First-principles data

Crystal, Symmetry, Case, Method, Result, experimental value
magnesium dititanate (MgTi₂O₅), No. 15, -, "a learned potential, harmonic, on a structure that the potential relaxed and DFT didn't", "lowest optical phonon at Γ (negative if imaginary) by a learned potential 148 cm⁻¹; highest phonon at Γ without the LO shift by a learned potential 807 cm⁻¹; lowest phonon among the waves that double the cell (negative if imaginary) by a learned potential 100 cm⁻¹; most imaginary phonon (negative, or 0 if there is none) by a learned potential 0 cm⁻¹; top of the phonon spectrum by a learned potential 964 cm⁻¹; mean phonon frequency by a learned potential 408 cm⁻¹", "MgTi2O5 (alloy, Cmcm): highest zone-centre phonon 782.5 cm⁻¹ (Raman)"
Cr3Al2Ge4, Fdd2, -, "r²SCAN, harmonic", "lowest optical phonon at Γ (negative if imaginary) by r2SCAN 97 cm⁻¹; highest phonon at Γ without the LO shift by r2SCAN 368 cm⁻¹; lowest phonon among the waves that double the cell (negative if imaginary) by r2SCAN 67 cm⁻¹; most imaginary phonon (negative, or 0 if there is none) by r2SCAN 0 cm⁻¹; top of the phonon spectrum by r2SCAN 368 cm⁻¹; mean phonon frequency by r2SCAN 200 cm⁻¹", -
La₂B₅, No. 14, -, r²SCAN, formation energy -0.53 eV per atom, -
HfNb₄Mo, No. 51, spin-orbit: if heavy, "Eliashberg theory (on r²SCAN's linear response, with PBEsol's spin-orbit correction)", "superconducting temperature by isotropic Eliashberg theory 11.7 K; superconducting temperature by anisotropic Eliashberg theory in r2SCAN, with any correction for spin-orbit coupling 12.0 K; electron-phonon coupling λ 1.15; logarithmic mean energy of the phonons that couple in r2SCAN, with any correction for spin-orbit coupling 12.8 meV; Sommerfeld coefficient γ in r2SCAN, with any correction for spin-orbit coupling 37.50 mJ/(mol K²); London penetration depth without defects in r2SCAN, with any correction for spin-orbit coupling 52 nm", -
BiScTe₃, No. 62, "temperature: 600, bands: hse06, carriers: holes, doping: 19", "strained cells' levels (r²SCAN, without spin-orbit coupling)", holes' deformation potential 0.9 eV, -
ZnIn(112̄2) surface, No. 194, -, r²SCAN+rVV10, surface energy 0.81 J/m², -
La₃Mg₂N₄, No. 166, -, r²SCAN, volume 16.2 Å³ per atom, -
ScNb₅C₆, No. 123, -, r²SCAN, calculated band gap 0.00 eV, -
NaNbO3, R-3, -, r²SCANh, calculated band gap 5.40 eV, "NaNbO3 (perovskite, Pbcm): band gap 3.3 eV"
NaSnN, R3m, -, r²SCAN+rVV10, volume 17.3 Å³ per atom, "NaSnN (P63mc): volume 17.44 Å³/atom (220 K, diffraction)"
Hf2BeB, Amm2, -, PBEsol, "resistivity at 300 K of a square wire 8 nm wide, with spin-orbit coupling 35.5 μΩ cm", -
scandium aluminate (ScAlO₃), No. 185, (101̄0) surface plane, r²SCAN, surface energy 1.46 J/m², -
YMoO₃, No. 62, "gap: HSE06, wavelength: 633, thickness: 200", r²SCAN+U, calculated Kane energy of the transition across the least direct gap 0.16 eV, -
BaGa₃AlThN₆, No. 1, start: r²SCAN, G0W0 from r²SCAN, least direct gap by G0W0 from r2SCAN 3.70 eV; excess of the least direct gap over the band gap by G0W0 from r2SCAN 0.09 eV, -
Li₂In₃Ge₃, No. 166, -, r²SCAN, density 5.23 g/cm³; cohesive energy 2.94 eV/atom; states at Fermi level 0.141 per eV per atom, -
MgAgSb, F-43m, -, r²SCAN, formation energy -0.25 eV per atom, -
Cd₂Zn₃InGa₄As₅S₅, No. 25, -, r²SCAN, formation energy -0.65 eV per atom, -
LaRuSn₃, No. 223, -, r²SCAN, density 8.36 g/cm³; energy above competing phases -25 meV/atom; cohesive energy 4.57 eV/atom; states at Fermi level 0.54 per eV per atom, -
Ti₂GeO₆, No. 136, -, r²SCAN+U, density 4.84 g/cm³; energy above competing phases 27 meV/atom, -
LiNbO3-type FeScO₃, -, -, r²SCAN+U, largest atomic moment 3.91 μB; magnetisation 0.00 T; lead of parallel spins over the best other order -165 meV per magnetic atom, "ordered moment 3.71 μB (for Fe, 5 K, neutron powder diffraction)"
PdAl2, Fm-3m, -, LDA, shear modulus 39 GPa; Young's modulus 107 GPa, -
MgBe3O4, Pmn21, -, r²SCAN, volume 7.9 Å³ per atom, -
RuZn₅, No. 79, without spin polarization, r²SCAN, density 8.10 g/cm³; cohesive energy 2.41 eV/atom; states at Fermi level 0.427 per eV per atom, -
Mg2AgB3, Cmcm, (170) surface, r²SCAN, surface energy 1.33 J/m², -
MgHgO₂, No. 166, -, HSE06, calculated band gap 3.30 eV, -
YBe₃O₃F₃, No. 146, -, r²SCAN, density 3.64 g/cm³; energy above competing phases 204 meV/atom; cohesive energy 6.04 eV/atom, -
Ta₄CrC₄, No. 87, -, r²SCAN, volume 12.0 Å³ per atom, -
HgZn₂Sb₃, No. 61, -, HSE06, calculated least direct gap 0.62 eV, -
Mg4VO5, R-3m, temperature: 300, Boltzmann equation in r²SCAN+U, "mean width of the phonons, as a share of their frequency, at 300 K by the Boltzmann equation in r2SCAN+U 0.65 %", -
K₂Ba₄Sn₇Sb₂O₂₄, No. 12, temperature: 300, "Boltzmann equation in PET-MAD, on a structure that the potential relaxed and DFT didn't", "mean lattice thermal conductivity at 300 K by the Boltzmann equation in a learned potential 3.32 W/(m K); mean lattice thermal conductivity with one isotope of each element at 300 K by the Boltzmann equation in a learned potential 3.35 W/(m K); mean width of the phonons, as a share of their frequency, at 300 K by the Boltzmann equation in a learned potential 1.97 %; share of the lattice thermal conductivity that is tunnelling between modes at 300 K by the Boltzmann equation in a learned potential 8.74 %; share of the heat-carrying phonons' scattering that is by four-phonon collisions at 300 K by the Boltzmann equation in a learned potential 5.0 %; free path beyond which half of the heat is carried at 300 K by the Boltzmann equation in a learned potential 26.7 nm", -
KNaS, Pnma, -, r²SCAN, net magnetic moment 0.00 μB per atom, -
PdGe₂O₆, No. 162, -, HSE06, formation energy -1.11 eV per atom, -